{"compound": "ThNi₂P₂", "space_group": "#129", "system": "Ba incorporated on the Th sublattice, Ba doping level: 12.5%", "method": "PBEsol", "average DOS within approximately ±0.4 eV of the Fermi level [states/eV per atom]": 0.419}
{"compound": "GaScN2 (11-20)", "space_group": "P3m1", "system": "8.4 Å thick film", "method": "PET-OMAD-S+D3(BJ) (machine-learned potential)", "surface energy γ [J/m²]": 1.84}
{"compound": "SnGeO4", "space_group": "C2", "method": "SevenNet-0 (machine-learned potential)", "atomic volume [Å³/atom]": 20.8}
{"compound": "full-Heusler Co2CrSi", "system": "Mn_{Cr} center, 1 in every 8 substituted", "method": "PBEsol", "energy of substitution [eV]": -0.53}
{"compound": "ZrHf2N4", "space_group": "Pm", "method": "PBE", "computed largest E_g near the Fermi energy [eV]": 2.277, "computed energy gap between occupied and unoccupied states [eV]": 2.277}
{"compound": "PtNiSn2", "space_group": "Pnnm", "system": "(010) surface, 14.2 Å film", "method": "PBE", "work function φ [eV]": 4.25}
{"compound": "TaS2", "space_group": "R-3m", "system": "2D sheet, thickness of 4 layers", "method": "LDA", "work function φ [eV]": 5.34, "experimental value": "TaS2 (P63/mmc): work function = 5.6 eV"}
{"compound": "zinc-blende InSb (1 1 0)", "space_group": "F-43m", "system": "11.5 Å thick film", "method": "r2SCAN+rVV10", "remark": "doubtful: it includes the strain energy of another functional's geometry", "surface energy γ [J/m²]": 0.55}
{"compound": "Al5InN6", "space_group": "Cm", "method": "PBE", "calculated density [g cm⁻³]": 4.033, "nearest-neighbor distance averaged over all atoms [Å]": 1.916, "unit-cell edge length a [Å]": 11.75, "b lattice parameter [Å]": 3.190, "lattice parameter c [Å]": 7.578, "lattice parameter β (conventional cell) [°]": 104.7}
{"compound": "SnTiBa2O6", "space_group": "Fm-3m", "method": "LDA", "unit-cell edge length a [Å]": 8.015}
{"compound": "moganite (SiO2)", "system": "(0 0 1) face, 3.4 Å thick film", "method": "HSE06@PBE", "ionisation energy [eV]": 9.74, "experimental value": "SiO2 (amorphous): ionisation energy = 9.4 eV"}
{"compound": "NaCl-type HfC", "system": "V_{C}^× center, supercell of 32 atoms, under hafnium-rich conditions", "method": "PET-OMat-S (machine-learned potential)", "formation energy E_f [eV]": -0.76}
{"compound": "SnZn4SiGe2N8", "space_group": "P1", "method": "SCAN", "remark": "doubtful: it includes the strain energy of another functional's geometry", "ΔH_mix relative to Zn2SnGeN4 (Pc) and Zn2SiGeN4 (Pc) [meV/atom]": -1.288}
{"compound": "Al2Cl5F", "system": "2D sheet", "method": "r2SCAN", "remark": "doubtful", "conduction band minimum below the vacuum level [eV]": 1.85}
{"compound": "B1 PbSe (0 0 1)", "system": "18.6 Å thick film", "method": "WC", "conduction band minimum below the vacuum level [eV]": 3.84, "experimental value": "PbSe (Fm-3m): electron affinity = 4.2 eV"}
{"compound": "TaTi (0 1 0)", "space_group": "Cmmm", "system": "13.9 Å thick film", "method": "PBEsol", "average DOS within approximately ±0.2 eV of the Fermi level [states/eV per atom]": 1.773}
{"compound": "Ga7Al5C3", "space_group": "P1", "method": "PBE", "atomic volume [Å³/atom]": 19.8}
{"compound": "CaF2-type NiSi2 (1 1 1)", "system": "6.2 Å thick film", "method": "LDA (VWN)", "remark": "doubtful: it includes the strain energy of another functional's geometry", "surface energy γ [J/m²]": 1.32}
{"compound": "AlGa2InP4 (0 1 0)", "space_group": "Cm", "system": "9.8 Å thick film", "method": "r2SCAN", "conduction band minimum below the vacuum level [eV]": 3.77}
{"compound": "Au", "space_group": "Fm-3m", "method": "PBEsol", "average DOS within approximately ±0.4 eV of the Fermi level [states/eV per atom]": 0.320}
{"compound": "HfTiN2", "space_group": "C2", "system": "Bi substituting for Hf (site 3 of 3), 16.7% Bi", "method": "PBEsol", "unit-cell edge length a [Å]": 5.415, "b lattice parameter [Å]": 9.373, "lattice parameter c [Å]": 5.434, "mean dopant-site bond length (CN = 6) [Å]": 2.348, "ΔV_atom/V_atom [%]": 3.647}
{"compound": "Ga3InCu4O8", "space_group": "P2/m", "method": "SevenNet-0 (machine-learned potential)", "bulk modulus [GPa]": 141}
{"compound": "WSSe", "space_group": "Pm", "method": "r2SCAN+rVV10", "average bond length from S to its 3 closest atoms [Å]": 2.414}
{"compound": "C (1 1 1)", "space_group": "Fd-3m", "system": "hydrogen-terminated film, 18.5 Å thick", "method": "LDA", "surface energy γ relative to the bulk crystal and gas-phase H2 [J/m²]": -1.064}
{"compound": "NiO", "system": "(001) surface slab, roughly 8 Å in thickness, outermost Ni sites occupied by Cd", "method": "PBE", "computed VBM–CBM gap [eV]": 0.00}
{"compound": "Al4AsSb3 (0 1 0)", "space_group": "Cm", "system": "6.4 Å thick film", "method": "PBEsol", "surface energy γ [J/m²]": 0.67}
{"compound": "Mo2Hf2CN", "space_group": "Cmmm", "system": "S_{N} center, 1 in every 4 substituted", "method": "LDA", "average DOS within approximately ±0.4 eV of the Fermi level [states/eV per atom]": 0.622}
{"compound": "clinosafflorite (CoAs2)", "method": "rVV10", "remark": "doubtful: the gap is so narrow that the bands may be crossed or inverted", "computed VBM–CBM gap [eV]": 0.14, "experimental value": "band gap = 0.35 eV (thermal gap, approximate)"}
{"compound": "AlB2-type TiB2", "system": "Sc_{Ti} center, 1 in every 8 substituted", "method": "PBE", "average DOS within approximately ±0.4 eV of the Fermi level [states/eV per atom]": 0.131}
{"compound": "vacancy-ordered double perovskite SnCs2Br6", "space_group": "Fm-3m", "method": "PET-OMat-S (machine-learned potential)", "atomic volume [Å³/atom]": 39.8}
{"compound": "MgCaSi", "space_group": "Pnma", "method": "PBEsol+D3(BJ)", "remark": "doubtful: it includes the strain energy of another functional's geometry", "ΔE_f [eV atom⁻¹]": -0.51}
{"compound": "MgCrO4", "space_group": "I41/amd", "system": "(110) surface, 7.0 Å film", "method": "PBEsol", "remark": "doubtful", "conduction band minimum below the vacuum level [eV]": 5.72}